* rhombohedral B$_3$N$_2$Sb (R32): rev-vdW-DF2 (remark: without LO-TO splitting) highest optical phonon frequency at Γ 1286 cm^-1
* Fe3PtNi2 (P3m1): DFT-PBEsol mean atomic volume 11.9 Å^3/atom
* cubic Cd$_4$SeS$_3$ (P-43m): PET-OMAD-S+D3(BJ) (machine-learned potential) mixing energy relative to CdS and CdSe in the F-43m structure 3.569 meV/atom
* rhombohedral CaRhZn$_2$ (R3m), at the lattice parameters of CaAgZn$_2$: DFT-HSE06 calculated band gap 0.00 eV
* In5Sn (C2/m): DFT-r2SCAN longitudinal sound speed in the polycrystalline material 2.626 km/s, transverse sound velocity v$_t$ of the polycrystalline aggregate 0.982 km/s, elastic Debye temperature θ$_D$ 111.1 K
* cubic ScPdCoIn (F-43m): rSCAN (remark: doubtful: it includes the strain energy of another functional's geometry) formation energy per atom -0.57 eV per atom
* K2V2Br5Cl (Amm2), on the lattice of Rb2V2Br5Cl: HISS net magnetization 0.60 μB/atom
* orthorhombic VNi$_5$ (Cmmm): optB86b-vdW calculated band gap 0.00 eV
* LaCoAl5 (P4/mmm), at 6 GPa: DFT-HSE06 calculated band gap 0.00 eV
* Mg2CdZnTe4 (P-42m): SevenNet-0 (machine-learned potential) C$_{44}$ 14.46 GPa, Poisson's ratio from the Hill-averaged bulk and shear moduli 0.361, longitudinal sound speed in the polycrystalline material 3.341 km/s, transverse sound velocity v$_t$ of the polycrystalline aggregate 1.560 km/s, elastic Debye temperature θ$_D$ 162.1 K
* trigonal HgBi$_2$ (P-3m1): DFT-r2SCAN mean atomic volume 33.8 Å^3/atom
* WP2 (Cmc21), +6.75% shear strain between [010] and [100]: DFT-PBEsol N(E) within ~0.2 eV of E$_F$ 0.179 states/eV per atom, Drude ħω_p (rms average over x, y and z) 2.262 eV, ⟨ρλ⟩ (orientational average) 41.90 10⁻¹⁶ Ω m², ΔE vs. the undeformed cell 27.83 meV/atom, shear stress τ 9.077 GPa
* Zn4HgTe5 (R3m): DFT-r2SCAN (remark: without LO-TO splitting) highest optical phonon frequency at Γ 195 cm^-1
* GaAl3N4 (R-3m): SCAN calculated band gap 3.78 eV [measured: Al0.75Ga0.25N (alloy, wurtzite, P63mc): band gap = 5.25 eV (film, 300 K, deep-UV photoluminescence)]
* rhombohedral Zn$_5$SSe$_3$Te (R3m): DFT-PBEsol (remark: doubtful) lattice contribution to the c-axis thermal conductivity at 300 K 7.951 W m⁻¹ K⁻¹
* tetragonal BSi$_2$As (I-42d), biaxial ε$_∥$ = +1.5%, (001) plane: r2SCAN+D3(BJ) mean atomic volume 16.3 Å^3/atom